{"compound": "mercury palladium oxide (HgPdO3)", "space_group": "Cmmm", "method": "r2SCAN", "ρ_calc [g/cc]": 9.43, "energy relative to the most stable decomposition products [meV atom⁻¹]": 97, "cohesive energy [eV atom⁻¹]": 2.99, "DOS(EF) [per eV per atom]": 0.04}
{"compound": "cesium yttrium oxide (CsYO2)", "space_group": "R-3m", "method": "PBE", "E_form [eV atom⁻¹]": -2.62}
{"compound": "MoBr2Cl", "space_group": "C2/c", "method": "r2SCAN", "calculated band gap Eg [eV]": 1.20}
{"compound": "lutetium magnesium titanium oxide (Lu2MgTiO6)", "space_group": "P21/c", "method": "r2SCAN", "ρ_calc [g/cc]": 7.87, "energy relative to the most stable decomposition products [meV atom⁻¹]": -4, "cohesive energy [eV atom⁻¹]": 6.77}
{"compound": "rubidium sodium molybdenum oxide (RbNaMoO4)", "space_group": "Pna21", "method": "r2SCANh", "E_form [eV atom⁻¹]": -2.21}
{"compound": "Rh2O3(II)-type Al2O3", "experiment": "Al2O3 (R-3c): volume = 8.48 Å³/atom (diffraction)", "method": "PBE", "V/N [A^3/atom]": 8.6}
{"compound": "CsCdSbTe3", "space_group": "Cmcm", "method": "r2SCAN+rVV10", "V/N [A^3/atom]": 36.6}
{"compound": "Cs4CuO4", "space_group": "C2/m", "method": "r2SCAN", "remark": "the magnetic order is undecided", "max. atomic moment [Bohr magnetons]": 0.23, "net magnetization [T]": 0.05, "magnetic energy difference ΔE = E_other − EFM (lowest-energy other order) [meV per magnetic atom]": 0.0}
{"compound": "sodium silver manganese telluride (NaAgMnTe2)", "space_group": "P3m1", "method": "r2SCAN", "E_form [eV atom⁻¹]": -0.63}
{"compound": "calcium beryllium oxide (CaBe4O5)", "space_group": "Cmc21", "method": "HSE06", "calculated minimum direct energy gap [eV]": 7.12}
{"compound": "Na2CoN", "space_group": "P4/mmm", "method": "r2SCAN", "magnetization M [μB per atom]": 0.00}
{"compound": "barium platinum hafnium oxide (Ba2PtHfO6)", "space_group": "Fm-3m", "method": "HSEsol", "calculated minimum direct energy gap [eV]": 3.63, "ρ_calc [g/cc]": 9.32, "energy relative to the most stable decomposition products [meV atom⁻¹]": -19}